Computed values

tetragonal Ti3HfCN3 (P4/mmm), S at the N position (next to 6 Ti), 1 in 12 by LDA → mean density of states in a window of roughly ±0.4 eV centred on EF 0.376 states/eV per atom
cubic CaPt3O4 (Pm-3n), neutral Ca-site vacancy, 32-atom cell by PBE → mean density of states in a window of roughly ±0.4 eV centred on EF 0.226 states/eV per atom
B2 ZrRu, Mn at the Zr position, 1 in 16 by PBE → mean density of states in a window of roughly ±0.4 eV centred on EF 0.356 states/eV per atom, spin polarisation in the vicinity of the Fermi level 7.63 %, net μ_spin per cell 4.639 μB, maximum local spin moment 3.904 μB
rock-salt AlAs (Fm-3m), Cd substituting for Al, 1 in 16 by LDA → mean density of states in a window of roughly ±0.4 eV centred on EF 0.407 states/eV per atom
monoclinic ordered Ta0.25Nb0.75N (Cm) by r2SCAN → mean density of states in a window of roughly ±0.4 eV centred on EF 0.110 states/eV per atom
L11 CoPt by WC → mean density of states in a window of roughly ±0.4 eV centred on EF 1.121 states/eV per atom, spin polarisation in the vicinity of the Fermi level -60.27 %, maximum local spin moment 1.890 μB; vs experiment: CoPt (P4/mmm): ordered moment 1.7 μB (powder, for Co, neutron diffraction)
orthorhombic Co2PtNi (Pmmm), neutral Ni-on-Co antisite defect, 32-atom cell by PBEsol → mean density of states in a window of roughly ±0.4 eV centred on EF 1.158 states/eV per atom, spin polarisation in the vicinity of the Fermi level -63.16 %, net μ_spin per cell 35.96 μB, maximum local spin moment 1.801 μB
tetragonal BaPtSi3 (I4mm) by r2SCAN → mean density of states in a window of roughly ±0.4 eV centred on EF 0.310 states/eV per atom
IrWO5 (Amm2), Mo substituting for W, 1 in 4 by revPBE → mean density of states in a window of roughly ±0.4 eV centred on EF 0.315 states/eV per atom
NbMoTe4 (P-6m2), neutral Te vacancy (next to 3 Nb), 24-atom cell by r²SCAN+SOC → mean density of states in a window of roughly ±0.4 eV centred on EF 0.264 states/eV per atom
HfTiSe4 (P-3m1), neutral Se vacancy (next to 3 Ti), 24-atom cell by rev-vdW-DF2 → mean density of states in a window of roughly ±0.4 eV centred on EF 0.523 states/eV per atom
Co3Pt3Ni2 (R3m) by PBE → mean density of states in a window of roughly ±0.4 eV centred on EF 1.254 states/eV per atom, spin polarisation in the vicinity of the Fermi level -60.25 %, maximum local spin moment 1.983 μB